According to PBEsol, Mg3Rh (P-1) has a volume of 17.8 Å³/atom. Experiment gives Mg3Rh (P63cm) a volume of 18.62 Å³/atom (diffraction).
According to r2SCAN+rVV10, CaSn2F6 (P-1) has a volume of 16.0 Å³/atom. When it is measured, the volume is 16.73 Å³/atom (diffraction).
At the r²SCAN level, Ce3Ni2Ge2N3 (I4/mmm) shows a volume of 15.6 Å³/atom.
At the r²SCAN level, the potassium osmium oxide KOsO3 (R-3, No. 148) shows a volume of 14.8 Å³/atom.
According to HSE06+D3, W2Br3Cl3 (P-62m) has a volume of 25.6 Å³/atom.
At the r2SCAN+U level, Ba3FeO7Sb (I4mm, No. 107) shows a volume of 15.1 Å³/atom.
At the r²SCAN level, CuLi5O2S (P4/mmm, No. 123) shows a volume of 12.4 Å³/atom.
At the r2SCAN+U level, F8Fe2Mn3O2 (P-421m, No. 113) shows a volume of 12.2 Å³/atom.
According to r²SCAN, Hf3Zr2FeSn3 (P63/mcm) has a volume of 20.8 Å³/atom.
At the r²SCAN level, RbLiSn2 (Fd-3m) shows a volume of 36.2 Å³/atom.
At the r2SCAN+rVV10 level, NaLiBa2F6 (Fm-3m) shows a volume of 13.3 Å³/atom.
According to r2SCAN+rVV10, NaSc2I6 (P312) has a volume of 36.7 Å³/atom.
At the r²SCAN level, the titanium cobalt silicide Ti3Co4Si3 (P3m1, No. 156) shows a volume of 12.9 Å³/atom.
According to PBE, the uranium rhodium antimonide U3Rh3Sb4 (I-43d, No. 220) has a volume of 22.2 Å³/atom.
According to PBE, the titanium tin sulfide Ti5SnS4 (P-6m2, No. 187) has a volume of 15.9 Å³/atom.
At the r²SCAN level, the hafnium cobalt boride HfCo3B2 (R-3m, No. 166) shows a volume of 9.9 Å³/atom. As measured, HfCo3B2 (P6/mmm) has a volume of 10.27 Å³/atom (diffraction).
According to r2SCAN+rVV10, the cesium rubidium copper antimonide Cs3Rb2CuSb2 (R-3m, No. 166) has a volume of 40.8 Å³/atom.
At the r2SCAN+rVV10 level, the silver copper fluoride Ag3CuF6 (P-31c, No. 163) shows a volume of 13.9 Å³/atom.
At the PBE level, D023 titanium trialuminide shows a volume of 15.8 Å³/atom.
According to PBE, the Ce-Ru-Al compound Ce2RuAl3 (R-3m, No. 166) has a volume of 19.5 Å³/atom.
According to r²SCAN, the sodium zinc aluminum arsenide NaZnAl3As4 (P-43m, No. 215) has a volume of 22.1 Å³/atom.
According to PBE+U, MnV2O5 (Cc) has a volume of 10.9 Å³/atom.
According to r²SCAN, Sr2As (I4/mmm) has a volume of 32.9 Å³/atom.
According to r2SCAN+U, CrNbVO6 (P-421m) has a volume of 10.5 Å³/atom.